First-principles data

AM05 gives monoclinic ordered Rb₀.₅Cs₀.₅AgAuP (space group C2, #5) a m_e* of 0.21 m₀.
PET-OMAD-S (machine-learned potential) predicts that tetragonal InGa₂Al₃P₆ (space group P4̄m2, #115) has a lowest zone-centre optic mode frequency (negative when imaginary) of 55.95 1/cm, an isotropic average of the lattice thermal conductivity tensor at 300 K of 26.64 W/(m K), a basal-plane (⊥ c) lattice thermal conductivity at T = 300 K of 31.08 W/(m K), a c-axis phonon thermal conductivity κ_ph at T = 300 K of 17.75 W/(m K) and a mean κ_lat of the monoisotopic crystal at T = 300 K of 26.94 W/(m K).
CAM-B3LYP+SOC predicts that tetragonal Cd₂GeSe₄ (space group I4̄2m, #121) ((001) in-plane biaxial strain of +2.4%, no out-of-plane cell relaxation) has a computed band gap of 4.45 eV.
WC predicts that Ti3Nb3W2Al4 (space group I4/mmm) (remark: doubtful: it includes the strain energy of another functional's geometry) has an enthalpy of mixing ΔH_mix from the P4/mmm end members Ti₃WAl₂ and Nb₃WAl₂ of -3.732 meV/atom.
r2SCAN predicts that cubic MgZrNi₄ (space group F4̄3m, #216) has an average volume per atom of 13.1 Å3/atom.
PBEsol gives cubic BeZn₃Te₄ (space group P4̄3m, #215) ((001) in-plane biaxial strain of +1.5%) a strain energy per atom of 2.617 meV/atom and a mean biaxial stress (tension positive) of 1.074 GPa.
PET-MAD-S 1.6 (machine-learned potential) gives orthorhombic ordered GaP₀.₈Sb₀.₂ (space group Imm2, #44) ((100) in-plane biaxial strain of -0.5%) an average volume per atom of 21.6 Å3/atom.
PET-MAD-S 1.6 (machine-learned potential) predicts that trigonal ScAuS₂ (space group P3m1, #156) has a lowest zone-centre optic mode frequency (negative when imaginary) of -72.99 1/cm.
r2SCAN predicts that RbNbS3 (space group Amm2) (on the lattice of KNbS3) (remark: doubtful: it relaxed to a cell whose proportions differ from the given one's by over 8%) has a computed band gap of 0.96 eV.
HSE06 gives 2H-CuAlO₂ a computed lowest direct bandgap of 3.979 eV.
r2SCAN predicts that Au2Al (space group Fm-3m) has an average volume per atom of 18.4 Å3/atom.
r2SCAN gives orthorhombic ordered HfS₀.₅Se₀.₅Te (space group Imm2, #44) a computed band gap of 0.00 eV.
r2SCAN+rVV10 predicts that monoclinic Ba₂Ag₅LaSe₅S (space group Cm, #8) has an average volume per atom of 25.6 Å3/atom.
PBEsol predicts that trigonal Hg₆SSeTe₄ (space group P3m1, #156) has a compression modulus of 44 GPa.
PBEsol gives Sc2O2S (space group P-3m1) (-3% uniaxial strain along [0001]) (remark: without LO-TO splitting) an ω_max(Γ) of 517 1/cm.
PET-OMat-S (machine-learned potential) gives cubic ScNiAs (space group F4̄3m, #216) ((001) in-plane biaxial strain of -1%) a strain energy per atom of 2.417 meV/atom and a mean biaxial stress (tension positive) of -2.393 GPa.
PBEsol gives Fe3Ni (space group P63/mmc) (remark: not the ground state) an average volume per atom of 10.1 Å3/atom.
PBEsol gives tetragonal ordered Mg₀.₇₅Zn₀.₂₅Pt (space group I4/mmm, #139) a lowest zone-centre optic mode frequency (negative when imaginary) of 79.13 1/cm.
PET-OMAD-S (machine-learned potential) predicts that trigonal MgZn₅Se₂Te₄ (space group P3m1, #156) has an arithmetic mean of the Voigt and Reuss shear moduli of 20.74 GPa, a Young's modulus (Voigt–Reuss–Hill average) of 54.55 GPa, a second-order elastic constant C11 of 79.64 GPa, a second-order elastic constant C12 of 37.96 GPa, a second-order elastic constant C13 of 28.47 GPa and a second-order elastic constant C33 of 93.78 GPa.
As measured, unstrained CuSnF6 (P-1) has a volume of 13.44 Å³/atom (diffraction). CHGNet 0.3.0 (machine-learned potential) gives CuSnF6 (space group P-1) (-3% uniaxial strain along [010]) an average volume per atom of 13.9 Å3/atom.
LDA gives Ge2TiF8 (space group C2/m) (remark: doubtful: it relaxed to a cell whose proportions differ from the given one's by over 8%) an average volume per atom of 13.1 Å3/atom.
r2SCAN predicts that CdAg3 (space group P-6m2) has a volumetric mass density of 10.01 g/cm3, a mean distance to the closest neighbouring atom of 2.904 angstrom, an a-axis length of 2.970 angstrom, a unit cell dimension c of 9.473 angstrom and a ⟨d_NN⟩ (Cd site, 12-fold coordination) of 2.967 angstrom.
HSE06 predicts that rhombohedral ScAuTe₂ (space group R3̄m, #166) has a volumetric mass density of 6.267 g/cm3, a mean distance to the closest neighbouring atom of 2.659 angstrom, an a-axis length of 4.290 angstrom, a unit cell dimension c of 24.80 angstrom and a ⟨d_NN⟩ (Te site, 4-fold coordination) of 2.839 angstrom.
PBEsol predicts that orthorhombic ordered Al₀.₅In₀.₅P₀.₂₅As₀.₂₅Sb₀.₅ (space group Fmm2, #42) (under uniaxial strain of +2% in the [100] direction) has an average volume per atom of 27.9 Å3/atom.
r2SCAN predicts that Ba4Se3Te (space group I4/mmm) (+0.5% uniaxial strain along [110]) has a strain energy per atom of 0.135 meV/atom and a uniaxial stress (tension positive) of 0.225 GPa.
r2SCAN predicts that tetragonal SnCd₄Se₅ (space group I4̄, #82) ((001) in-plane biaxial strain of +1%) has a lowest zone-centre optic mode frequency (negative when imaginary) of 36.67 1/cm, a relative permittivity ε_r (electronic contribution, averaged over directions) of 7.071 and a static refractive index n(0) averaged over directions of 2.659.
PBEsol predicts that HgZnPb2Bi4 (space group I-4) (on the lattice of HgZnSn2Bi4) has a computed band gap of 0.00 eV.
r2SCAN+rVV10 gives rhombohedral GeGa₂Te₄ (space group R3̄m, #166) a volumetric mass density of 6.337 g/cm3, a mean distance to the closest neighbouring atom of 2.780 angstrom, an a-axis length of 4.041 angstrom, a unit cell dimension c of 40.16 angstrom and a ⟨d_NN⟩ (Ga site, 6-fold coordination) of 2.877 angstrom.
HSE06 predicts that Pt8NiPd (space group P4/m) (+0.8% biaxial strain in the (001) plane) has a computed band gap of 0.00 eV.
EAM (force field) gives cubic NiCu (space group Pm3̄m, #221) an average volume per atom of 12.1 Å3/atom.
PET-MAD-S 1.6 (machine-learned potential) predicts that tetragonal GaAl₂As₂Sb (space group I4̄m2, #119) has an average volume per atom of 25.0 Å3/atom.
r2SCAN predicts that tetragonal CoAlCu (space group I4mm, #107) has a transverse elastic wave velocity in the polycrystal of 3.482 km/s and a Debye temperature from elastic constants of 511.3 K.